Crystal; Symmetry; System; Method; Remark; Result; expt.
MnFe2CoNi; Fmm2; +1% uniaxial strain along [010]; DFT (PBEsol); -; "density of states within about 0.2 eV of the Fermi level 1.232 states/eV per atom; spin polarisation near the Fermi level -1.02 %; largest spin moment on one atom 2.285 μB; energy relative to the unstrained cell 0.512 meV/atom; uniaxial stress, positive in tension 1.425 GPa"; -
Cu₂SiSe₃; Cm; Cm order; DFT-LDA; doubtful: it includes the strain energy of another functional's geometry; energy relative to the Cc order 88.83 meV/atom; -
IrCo2Cu2Al5; C2/m; -; r2SCAN meta-GGA; -; energy of formation -0.41 eV/atom; -
SnCu₂Te₃; Imm2; at 2 GPa; r2SCAN meta-GGA; -; "lattice constant a 4.310 Å; lattice constant b 12.84 Å; lattice constant c 6.007 Å; density 6.282 g/cm³; mean distance to the nearest neighbour 2.578 Å"; "SnCu2Te3 (Imm2): a = 4.274, b = 12.833 Å (powder XRD, on the paper's own axes); SnCu2Te3 (phase not stated) at ambient pressure: density 6.31 g/cm³ (X-ray)"
LiPbSeF; P4/nmm; -; DD-PBE0; -; computed smallest direct gap 2.229 eV; -
MnCrFe₂; Fm3̄m; -; MACE-MPA-0 (machine-learned potential); -; "shear modulus (Hill average) 79.13 GPa; Young's modulus (Hill average) 193.2 GPa; elastic constant C11 159.3 GPa; elastic constant C12 93.43 GPa; elastic constant C44 140.3 GPa; Poisson's ratio (Hill average) 0.221"; -
La2Si2O7; C2/m; -; HSE06 hybrid DFT; -; computed smallest direct gap 6.234 eV; -
Mg₃TeSe₂; Immm; +1% biaxial strain in the (010) plane; WC; -; volume 23.0 Å³/atom; -
MnFe; P-3m1; -; DFT-LDA; doubtful: it includes the strain energy of another functional's geometry; energy of formation 0.06 eV/atom; -
K2ReF6; P-3m1; -; AM05; doubtful: it includes the strain energy of another functional's geometry; energy of formation -2.54 eV/atom; -
NiNaBaF₆; C2; -; DFT (PBEsol); -; energy of formation -2.64 eV/atom; -
GaMnVC; P6₃mc; -; MACE-MPA-0 (machine-learned potential); -; "shear modulus (Hill average) 96.66 GPa; Young's modulus (Hill average) 243.7 GPa; elastic constant C11 327.2 GPa; elastic constant C12 109.5 GPa; elastic constant C13 119.2 GPa; elastic constant C33 208.5 GPa"; -